Calculated properties

BaIn2Se2Te2 (Cccm) | DFT-PBEsol | static dielectric constant: 12.9
LaAlS₂ (P2₁/m, No. 11) | DFT-r2SCAN | static dielectric constant: 33.9
LaWN3 (Cmcm) | DFT-r2SCAN | static dielectric constant: 20.9
CdTiTeO₆ (P312, No. 149) | r²SCAN+D3(BJ) | static dielectric constant: 15.5
Sc₂InY₃N₆ (P-3m1, No. 164) | DFT-PBEsol (remark: doubtful) | static dielectric constant: 63.0
SrCaAl₂Si₂O₈F₂ (C2, No. 5), (010)-plane biaxial strain: -0.75% | DFT-PBEsol | static dielectric constant: 9.7
Ga₃VO₇ (R3m, No. 160), under biaxial strain of +2% in the (11-20) plane, other dimensions fixed | DFT-PBEsol | static dielectric constant: 10.9
Ca4PbTe5 (I4/mmm), at 2 GPa | DFT-PBEsol (remark: doubtful) | static dielectric constant: 21.4
RbHS (P21/m), +1.5% biaxial strain in the (010) plane | r²SCAN+D3(BJ)-ATM | static dielectric constant: 5.8
LaInTe₂ (R3m, No. 160), +1% uniaxial strain parallel to [11-20] | DFT-r2SCAN | static dielectric constant: 28.8
SrGaAlTeSe₃ (Aem2, No. 39), keeping the SrInAlTeSe₃ lattice | DFT-PBEsol | static dielectric constant: 12.4
CsNaPH (P3m1, No. 156) | r²SCAN+D4 | static dielectric constant: 9.1
LiAgGa2S4 (I-4) | DFT-PBEsol | static dielectric constant: 8.8
Cs5CuSbAs (R3m) | r²SCAN+D3(BJ)-ATM | static dielectric constant: 14.4
ordered ZnS₀.₂₅Se₀.₇₅ (P3m1, No. 156), (0001)-plane biaxial strain: -1.5% | DFT-PBEsol | static dielectric constant: 9.5
LuMgNO (P4/mmm), +1% biaxial strain in the (110) plane | DFT-r2SCAN (remark: doubtful) | static dielectric constant: 50.8
Cs₂CaH₂F₂ (I4/mmm, No. 139), at a pressure of 1 GPa | DFT-r2SCAN | static dielectric constant: 7.2
Mg3BN3 (P63/m) | DFT-PBEsol | static dielectric constant: 12.6
Pt2IBr3 (P1) | DFT-PBEsol (remark: doubtful) | static dielectric constant: 9.6
MgCd₃S₃Se (Pm, No. 6) | DFT-r2SCAN | static dielectric constant: 8.4
CsRbSiH6 (F-43m) | DFT (LDA) | static dielectric constant: 6.0
BaPdO₃ (P6₃mc, No. 186) | DFT-r2SCAN | static dielectric constant: 14.9
cubic perovskite barium metasilicate (Pm-3m, No. 221) | DFT (LDA) | static dielectric constant: 57.2 [experiment: BaSiO3 (P212121): static permittivity = 11.1 (polycrystal, 92.4% dense, Hakki-Coleman resonator)]
CdAlSbSe (R3m, No. 160) | DFT-r2SCAN (remark: doubtful) | static dielectric constant: 11.0